Computed values

PBEsol predicts that wurtzite AlN with 8.33% In on the cation sublattice (zero stress, one Al44In4N48 special quasirandom structure (SQS)) (remark: not checked against measurements) has a lattice constant a of 3.146 Å and a lattice constant c of 5.048 Å. PBEsol gives La/Al co-substituted Sr3Ti2O7 (Ruddlesden-Popper phase, 1 La replacing Sr and 1 Al replacing Ti in 2 f.u.) (lowest arrangement found, stress-free, space group Pm, the ideal Ruddlesden-Popper cell's axes a ≤ b) (remark: not checked against measurements) a lattice constant a of 3.854 Å, a lattice constant b of 3.854 Å, a lattice constant c of 20.156 Å, a volume per formula unit of 149.71 Å³, a mean bond angle at the anions that join octahedra of 178.1 degrees and a largest deviation of a cell angle from 90° of 0.1 degrees. PBEsol gives wurtzite GaN with Sr on 4.17% of the cation sites and Zr on 4.17% of the cation sites (stress-free, one quasi-random Ga44Sr2Zr2N48 cell) (remark: not checked against measurements) a lattice constant a of 3.233 Å and a lattice constant c of 5.225 Å. LDA predicts that Ruddlesden-Popper Sr4Ti3O10 ((001) film clamped to the lattice of SrVO3, space group Cmce, the ideal Ruddlesden-Popper cell's axes a ≤ b) (remark: not checked against measurements) has a lattice constant a of 3.776 Å, a lattice constant b of 3.776 Å, a lattice constant c of 28.215 Å, a volume per formula unit of 201.17 Å³ and a mean bond angle at the anions that join octahedra of 170.4 degrees. r2SCAN predicts that wurtzite Al0.67Sc0.33N with 8.33% Ga on the cation sublattice (zero stress, one Al28Sc16Ga4N48 special quasirandom structure (SQS)) has a lattice constant a of 3.268 Å and a lattice constant c of 5.039 Å. PBEsol predicts that polar o-Hf0.5Zr0.5O2 with 12.5% of the cations replaced by Ga and 3.12% of the O sites left vacant as compensation ((111) film, equibiaxial strain 0%, one SQS realization, cell contents Hf14Zr14Ga4O62) (remark: not checked against measurements) has a lattice constant a of 5.237 Å, a lattice constant b of 5.001 Å and a lattice constant c of 5.079 Å. r2SCAN+rVV10 predicts that polar orthorhombic (Pca21) Hf0.5Zr0.5O2 with Ga on 6.25% of the cation sites and compensating vacancies on 1.56% of the O sites ((111) film at +1% biaxial strain, one quasi-random Hf15Zr15Ga2O63 cell) (remark: not checked against measurements) has a lattice constant a of 5.271 Å, a lattice constant b of 5.041 Å and a lattice constant c of 5.071 Å. HSE06 predicts that substoichiometric polar Pca2_1 Hf0.75Zr0.25O2 with uncompensated oxygen vacancies occupying 1.56% of the O sublattice (zero stress, one Hf24Zr8O63 special quasirandom structure (SQS)) (remark: not checked against measurements) has a lattice constant a of 5.250 Å, a lattice constant b of 5.040 Å and a lattice constant c of 5.060 Å. PBEsol predicts that w-ZnO with 2.08% Si and 2.08% compensating vacancies on the cation sublattice (zero stress, one Zn46SiO48 special quasirandom structure (SQS)) (remark: not checked against measurements) has a lattice constant a of 3.228 Å and a lattice constant c of 5.201 Å. r2SCAN+rVV10 predicts that zinc blende ZnO with Sc on 4.17% of the cation sites and compensating vacancies on 2.08% of the cation sites (stress-free, one quasi-random Zn45Sc2O48 cell) has a lattice constant a of 4.551 Å. PBEsol predicts that a rutile TiO2/SiO2 (001) superlattice (alternating 2 and 1 cation layers, zero stress, space group P21/c, ideal rutile axes with a ≤ b) (remark: not checked against measurements) has a lattice constant a of 4.455 Å, a lattice constant b of 4.459 Å, a lattice constant c of 2.868 Å, a volume per formula unit of 28.49 Å³ and a largest deviation of a cell angle from 90° of 0.2 degrees. r2SCAN+rVV10 predicts that wurtzite-structure Al0.75Sc0.25N containing 4.17 at.% magnesium and 4.17 at.% silicon relative to total cations (zero stress, one Al32Sc12Si2Mg2N48 special quasirandom structure (SQS)) (remark: not checked against measurements) has a lattice constant a of 3.224 Å and a lattice constant c of 4.996 Å. HSE06 predicts that polar orthorhombic (Pca21) ZrO2 with Sc on 12.5% of the cation sites and F on 6.25% of the anion sites (stress-free, one quasi-random Zr28Sc4O60F4 cell) (remark: not checked against measurements) has a lattice constant a of 5.263 Å, a lattice constant b of 5.054 Å and a lattice constant c of 5.093 Å. r2SCAN gives B3 (zinc blende) Al0.67Sc0.33N substitutionally doped with 2.08 cation% Ti and 2.08 anion% C (zero stress, one Al31Sc16TiCN47 special quasirandom structure (SQS)) (remark: not checked against measurements) a lattice constant a of 4.546 Å. LDA predicts that SrSnO3 perovskite (Pnma, stress-free, axes a_pc ≤ b_pc ≤ c_pc) (remark: this method missed its lab check) has a lattice constant a of 4.000 Å, a lattice constant b of 4.009 Å, a lattice constant c of 4.009 Å and a volume per formula unit of 64.28 Å³. LDA gives Mg/Ti co-doped zinc-blende GaN (4.17% Mg and 4.17% Ti, as fractions of cation sites) (zero stress, one Ga44Mg2Ti2N48 special quasirandom structure (SQS)) (remark: not checked against measurements) a lattice constant a of 4.469 Å. r2SCAN gives Y2MgGe2 [P4/mbm] a lattice constant a of 7.257 Å and a lattice constant c of 4.248 Å. PBEsol gives wurtzite GaN with 16.7% Gd on the cation sublattice ((0001) film, equibiaxial strain +2%, one SQS realization, cell contents Ga40Gd8N48) (remark: not checked against measurements) a lattice constant a of 3.359 Å and a lattice constant c of 5.187 Å. LDA predicts that Zn-doped wurtzite GaN with 6.25% cation substitution and compensating N vacancies on 2.08% of N sites (zero stress, one Ga45Zn3N47 special quasirandom structure (SQS)) (remark: not checked against measurements) has a lattice constant a of 3.164 Å and a lattice constant c of 5.153 Å. LDA predicts that polar o-ZrO2 with 18.8% of the cations replaced by Yb and 4.69% of the O sites left vacant as compensation (zero stress, one Zr26Yb6O61 special quasirandom structure (SQS)) (remark: not checked against measurements; the polar phase is strongly distorted) has a lattice constant a of 5.165 Å, a lattice constant b of 5.077 Å and a lattice constant c of 5.084 Å. LDA predicts that Zn/Zr co-doped zinc-blende GaN (16.7% Zn and 16.7% Zr, as fractions of cation sites) (zero stress, one Ga32Zn8Zr8N48 special quasirandom structure (SQS)) (remark: not checked against measurements) has a lattice constant a of 4.546 Å. PBEsol gives layered hexagonal (held flat) Al0.67Sc0.33N with Hf on 18.8% of the cation sites and compensating vacancies on 6.25% of the cation sites (stress-free, one quasi-random Al20Sc16Hf9N48 cell) (remark: not checked against measurements) a lattice constant a of 3.529 Å and a lattice constant c of 4.378 Å. PBEsol predicts that anatase TiO2 co-doped with 1 Sr on Ti and 2 F on O sites per 8 formula units (lowest-energy config. found, stress = 0, SG P-42m, ideal anatase axes, a ≤ b) (remark: not checked against measurements) has a lattice constant a of 3.788 Å, a lattice constant b of 3.788 Å, a lattice constant c of 10.498 Å and a volume per formula unit of 37.66 Å³. LDA predicts that the Ruddlesden-Popper phase Sr2TiO4 with 4 Pb substituted for Sr in a cell of 4 formula units (lowest arrangement found, stress-free, space group P21/m, the ideal Ruddlesden-Popper cell's axes a ≤ b) (remark: not checked against measurements) has a lattice constant a of 3.855 Å, a lattice constant b of 3.936 Å, a lattice constant c of 12.400 Å, a volume per formula unit of 93.72 Å³, a mean bond angle at the anions that join octahedra of 173.9 degrees and a largest deviation of a cell angle from 90° of 4.9 degrees. r2SCAN predicts that w-AlN with 6.25% Si and 2.08% compensating vacancies on the cation sublattice (zero stress, one Al44Si3N48 special quasirandom structure (SQS)) (remark: not checked against measurements) has a lattice constant a of 3.098 Å and a lattice constant c of 4.972 Å. LDA predicts that perovskite (SrTiO3)_8 containing 2 substitutional Ca at Sr positions (stress-free Pmm2 phase, one quasi-random configuration, a ≤ b ≤ c in the pseudocubic frame) (remark: not checked against measurements) has a lattice constant a of 3.825 Å, a lattice constant b of 3.831 Å, a lattice constant c of 3.858 Å and a volume per formula unit of 56.52 Å³. r2SCAN+rVV10 gives rutile TiO2 with 2 Al_Ti and 1 V_O per 8-f.u. cell (epitaxial (110) film at a biaxial strain of +2%, most stable of the arrangements tested, Cm phase, in the ideal rutile frame with a ≤ b) (remark: not checked against measurements) a lattice constant a of 4.551 Å, a lattice constant b of 4.551 Å, a lattice constant c of 3.013 Å, a volume per formula unit of 31.21 Å³ and a largest deviation of a cell angle from 90° of 0.5 degrees. r2SCAN predicts that wurtzite-structure AlN containing 12.5 at.% gallium and 12.5 at.% lutetium relative to total cations (zero stress, one Al36Ga6Lu6N48 special quasirandom structure (SQS)) (remark: not checked against measurements) has a lattice constant a of 3.192 Å and a lattice constant c of 5.079 Å. RPBE predicts that hexagonal close-packed Sr has a lattice constant a of 4.353 Å and a lattice constant c of 7.157 Å. Experiment gives it a = 4.32, c = 7.06 Å (hcp, higher-temperature allotrope). PBEsol predicts that wurtzite Al0.75Sc0.25N with Si on 6.25% of the cation sites and compensating vacancies on 2.08% of the cation sites ((0001) film at +1% biaxial strain, one quasi-random Al32Sc12Si3N48 cell) (remark: not checked against measurements) has a lattice constant a of 3.251 Å and a lattice constant c of 4.930 Å. PBEsol gives layered hexagonal AlN doped with 20.8 cat% B, held flat (zero stress, one Al38B10N48 special quasirandom structure (SQS)) (remark: not checked against measurements) a lattice constant a of 3.111 Å and a lattice constant c of 4.466 Å. r2SCAN gives L10 CuAu [P4/mmm] (remark: the lattice has imaginary phonons at 295 K in one or more functionals) a lattice constant a of 2.864 Å and a lattice constant c of 3.543 Å. When it is measured, a = 2.8, c = 3.67 Å (X-ray diffraction).